Simulation summary

- HfSiO4 in I41/amd: DFT-PBEsol unit-cell parameter a 6.561 angstrom, c 5.961 angstrom, density ρ 7.003 g/cm3, average nearest-neighbor distance 1.710 angstrom, shortest Hf–neighbor distance in the first coordination shell 2.104 angstrom, distance from Hf to its farthest first-shell neighbor 2.249 angstrom [experimental value: a = 6.571, c = 5.972 Å (zircon-type tetragonal, ceramic, 300 K, X-ray diffraction), density 6.97 g/cm³ (hafnon (zircon type))]
- Al2GaYN4 in P3m1, No. 156: DFT-PBE unit-cell parameter a 3.294 angstrom, c 10.81 angstrom, density ρ 4.393 g/cm3, average nearest-neighbor distance 1.959 angstrom, shortest Y–neighbor distance in the first coordination shell 2.132 angstrom, distance from Y to its farthest first-shell neighbor 2.348 angstrom
- TaVRu2 in P4/mmm, -2.25% biaxial strain in the (001) plane: DFT-r2SCAN unit-cell parameter a 2.877 angstrom, c 6.910 angstrom, density ρ 12.60 g/cm3, average nearest-neighbor distance 2.600 angstrom, shortest Ru–neighbor distance in the first coordination shell 2.526 angstrom, strain along the (001) plane normal 2.554 %
- GaB2N3 in Imm2, No. 44, +0.8% equibiaxial strain in (001): DFT-PBEsol unit-cell parameter a 2.746 angstrom, unit cell dimension b 8.298 angstrom, c 3.942 angstrom, density ρ 4.932 g/cm3, average nearest-neighbor distance 1.626 angstrom, shortest N–neighbor distance in the first coordination shell 1.570 angstrom